First-principles data

Calculations on Mo2Ru3 [#164] with DFT-PBEsol yield a volume of 14 Å³ per atom.
With DFT-PBEsol, we obtain for Sn2CGe [#115] a volume of 22 Å³ per atom.
With DFT-r2SCAN, we obtain for AlGaO3 [#161] a volume of 9 Å³ per atom.
With DFT-PBEsol, we obtain for Fe2Co3Pd3 [#166] a volume of 12 Å³ per atom.
With DFT-PBE, we obtain for Pt3Pb2TeS [#160] (-0.5% uniaxial strain along [0001]) a volume of 24 Å³ per atom.
Calculations on cubic perovskite RbPbCl3 [Pm-3m] (at 0.5 GPa) with DFT-r2SCAN yield a volume of 35 Å³ per atom.
With PBE+D3(BJ), we obtain for ordered W0.5Mo0.5SSe [#187] (+0.5% uniaxial strain along [1-100]) a volume of 19 Å³ per atom.
With DFT-PBE, we obtain for ZrTa2C3 [#12] a volume of 12 Å³ per atom.
Calculations on trigonal Se [P3221] (+1.6% biaxial strain in the (0001) plane) with PBE+D3(BJ) yield a volume of 25 Å³ per atom. When unstrained Se (P3121) is measured, the volume is 26.10 Å³/atom (diffraction).
With MACE-MPA-0 (machine-learned potential), we obtain for ordered Zr0.5Hf0.5O2 [#123] a volume of 11 Å³ per atom.
With GFN1-xTB (tight binding), we obtain for CoNiSi2 [#31] (-1% biaxial strain in the (001) plane) a volume of 13 Å³ per atom.
With MACE-MPA-0 (machine-learned potential), we obtain for CaZn5O6 [#8] a volume of 13 Å³ per atom.
With DFT-PBE, we obtain for cubic lead titanate (started as Pm-3m) a volume of 13 Å³ per atom. Measurements on PbTiO3 (P4mm) find a volume of 12.68 Å³/atom (298 K, diffraction).
With DFT-PBEsol, we obtain for L11 PtCu [#166] (at 6 GPa) a volume of 13 Å³ per atom.
Calculations on ε-titanium hydride [#139] (-1% biaxial strain in the (110) plane) with PET-OMat-S (machine-learned potential) yield a volume of 7 Å³ per atom. Experiment gives unstrained TiH2 (I4/mmm) a volume of 7.25 Å³/atom (diffraction).
With GFN1-xTB (tight binding), we obtain for ordered GaP0.5As0.5 [#156] (+4.5% biaxial strain in the (0001) plane) a volume of 25 Å³ per atom.
With DFT-PBEsol, we obtain for NbW3Mo2 [#38] (+2.25% uniaxial strain along [010]) a volume of 16 Å³ per atom.
Calculations on LuFePt [#74] with DFT-PBE yield a volume of 17 Å³ per atom.
Calculations on WSiC2 [#156] (P3m1 order with 25% unlike pairs) with DFT-r2SCAN yield a volume of 12 Å³ per atom.
Calculations on ordered Hf0.5Zr0.5N [#12] with DFT-r2SCAN yield a volume of 12 Å³ per atom.
Calculations on La5YO9 [R3] (+1.2% biaxial strain in the (0001) plane) with DFT-PBE yield a volume of 16 Å³ per atom.
Calculations on Ba2AsTaO6 [#225] with MACE-MPA-0 (machine-learned potential) yield a volume of 15 Å³ per atom.
Calculations on Mg2Pb2SeTe3 [Fmm2] with DFT-PBE yield a volume of 40 Å³ per atom.
Calculations on In2Al2As3Bi [#6] with TPSS yield a volume of 28 Å³ per atom.